Computed values

1. rhombohedral As3GaIn3P (R3m), neutral As-on-Ga antisite (AsGa), 32-atom simulation cell: DFT-LDA (remark: doubtful) total spin magnetic moment of the cell 0.000 μB
2. monoclinic NbO4Y (P2/c), (001) slab, d_slab = 10.6 Å: GGA-PBE ionization potential (IP) 7.19 eV
3. hexagonal SeTeTi (P-6m2), Nb at the Ti position (NbTi) (next to 6 Se), x_Nb = 25%: rev-vdW-DF2 density of electronic states g(E) within roughly 0.4 eV on either side of the Fermi level 0.750 states/eV per atom
4. alpha-quartz O2Si (P3221), (0001) slab, d_slab = 9.1 Å: GGA-PBEsol γ_surf 2.40 J m⁻² [lab value: O2Si (quartz, P3121): mean surface energy 0.78 J/m² (powder)]
5. orthorhombic B4Fe4NiPdPt2 (Amm2): GGA-PBE (remark: doubtful: the cells may differ in a second way, such as a distortion that only some of them made, so their differences needn't come from the stated change) average distance from each atom to its closest neighbor 2.146 Å, average distance d_avg from Ni to the 4 nearest atoms 2.094 Å, average distance d_avg from Pd to the 4 nearest atoms 2.365 Å
6. cubic spinel In2O4Zn, neutral In vacancy (VIn), 28-atom simulation cell: DFT-LDA (remark: doubtful) total spin magnetic moment of the cell 3 μB, largest atomic spin magnetic moment 0.421 μB
7. Al3BN4, 2D slab: DFT-LDA formation energy from the elements -1.00 eV/atom
8. In3P2As (Imm2), (010) surface, 6.3 Å film: HSE06@PBE ionization potential (IP) 5.39 eV
9. LiAlS2 (P3m1), neutral S-on-Li antisite, 36-atom cell: revPBE+D3(BJ) (remark: doubtful: the moment doesn't fit the electron count, so bands are partly filled on this k-mesh) total spin magnetic moment of the cell 0.727 μB, largest atomic spin magnetic moment 0.019 μB
10. rhombohedral Al4AsP3 (R3m), (11-20) slab, d_slab = 7.9 Å: GGA-PBE ionization potential (IP) 5.63 eV
11. full-Heusler Co2FeSi: r²SCAN mean Fermi velocity ⟨vF⟩ 7.958 10⁵ m/s, largest atomic spin magnetic moment 3.079 μB [lab value: ordered moment 2.6 μB (L2_1 full Heusler, for Fe, 300 K, XMCD at L2)]
12. orthorhombic Ge2Si2TiV (F222), (110) slab, d_slab = 6.2 Å: DFT-LDA density of electronic states g(E) within roughly 0.2 eV on either side of the Fermi level 0.619 states/eV per atom
13. alpha-Bi2Se3, As at the Se position (AsSe) (3-fold site), x_As = 16.7%: PBE+D3(BJ) cell length a 4.110 Å, c lattice constant 28.12 Å, mean distance between the dopant and its 3 nearest neighbours 2.797 Å, volumetric strain based on volume per atom -2.426 %
14. orthorhombic C2CrHf4N4Ti (Amm2): GGA-PBEsol formation energy from the elements -1.42 eV/atom
15. beta-Co, (001) slab, d_slab = 10.4 Å: WC (remark: doubtful: it includes the strain energy of another functional's geometry) γ_surf 2.92 J m⁻² [lab value: Co (Fm-3m): mean surface energy 1.95 J/m² (solid at melting point)]
16. AlCu, (11-20) thin film, approximately 8 Å thick, {110} in cubic notation, with silver replacing the outermost copper: GGA-PBEsol (remark: doubtful) density of electronic states g(E) within roughly 0.2 eV on either side of the Fermi level 0.467 states/eV per atom
17. orthorhombic PdSn, (100) slab, d_slab = 12.2 Å: r²SCAN average distance from each atom to its closest neighbor 2.676 Å, extent of the slab's atomic coordinates along the surface normal 11.47 Å, smallest interatomic separation 2.628 Å
18. rhombohedral Al2BInSb4 (R3m), Si at the B position (SiB), 1 out of 4: r²SCAN density of electronic states g(E) within roughly 0.4 eV on either side of the Fermi level 0.093 states/eV per atom
19. β-Sn3N4 (P63/m): GGA-PBEsol formation energy from the elements 0.22 eV/atom
20. hexagonal AgNi (P-6m2), (11-20) slab, d_slab = 8.1 Å: r²SCAN (remark: doubtful) magnetization M 0.27 μB/atom
21. 3R-MoS2, 2D slab, layer number N = 1: PBE+D2 conduction band minimum below the vacuum level 4.13 eV [lab value: MoS2 (P63/mmc): electron affinity 4 eV]
22. rhombohedral CHfNNb (R3m), Zr at the Hf position (ZrHf), x_Zr = 25%: GGA-PBE density of electronic states g(E) within roughly 0.4 eV on either side of the Fermi level 0.335 states/eV per atom
23. NbSiC2 (P63mc): GGA-PBEsol lowest optical phonon frequency at Γ (imaginary shown as negative) 83.65 cm⁻¹
24. orthorhombic Al2InN3 (Cmc21), (110) slab, d_slab = 4.9 Å: PW91 (remark: doubtful: it includes the strain energy of another functional's geometry) γ_surf 1.99 J m⁻²
25. MgGeAs2 (Pna21), (010) surface, 4.2 Å film: HSE06@PBE calculated minimum direct energy gap 1.952 eV
26. monoclinic C2GeSi9 (Cm), Al at the Si position (AlSi) (site 4 of 9), 1 out of 18: GGA-PBEsol (remark: doubtful: it relaxed to a cell whose proportions differ from the given one's by over 8%) substitutional energy 0.39 eV
27. rhombohedral BrIPb (R3m), 2D slab, layer number N = 1: rev-vdW-DF2 (remark: doubtful) ionization potential (IP) 6.73 eV
28. orthorhombic Ir2Si2TaZr (Pmn21), (100) slab, d_slab = 3.9 Å: DFT-LDA electron work function 4.08 eV
29. CrMnTe2 (P4/mmm): PET-OMat-S (machine-learned potential) compression modulus 51 GPa
30. arsenopyrite AsFeS, (010) slab, d_slab = 5.6 Å: r²SCAN (remark: doubtful) conduction band minimum below the vacuum level 4.71 eV
31. B1 CSi, (001) slab, d_slab = 4.1 Å: GGA-PBE average distance from each atom to its closest neighbor 2.010 Å, extent of the slab's atomic coordinates along the surface normal 2.118 Å, smallest interatomic separation 2.010 Å
32. B1 NZr, (110) slab, d_slab = 4.8 Å: AM05 electron work function 2.51 eV [lab value: NZr (Fm-3m): work function 3.9 eV]